A 2D sheet of MoSeTe was studied in HSE06 (remark: doubtful), where its ionization energy equals 5.13 eV.

rhombohedral PbGe2Si7 (R3m, #160) was studied in revPBE (remark: doubtful: it includes the strain energy of another functional's geometry), where its E_f equals 0.17 eV per atom.

Within SevenNet-l3i5 (machine-learned potential), orthorhombic TiZrO4 (Cmmm, #65) (remark: without LO-TO splitting) is found to have an ω_max(Γ) of 752 1/cm. In the lab, TiZrO4 (zirconium titanate, Zr/Ti disordered, Pbcn) shows a highest zone-centre phonon of 790 cm⁻¹ (powder, Raman spectroscopy).

orthorhombic GeTi2O6 (C222, #21) (on the lattice of GeHf2O6) was studied in HSEsol, where its calculated band-gap energy equals 4.36 eV.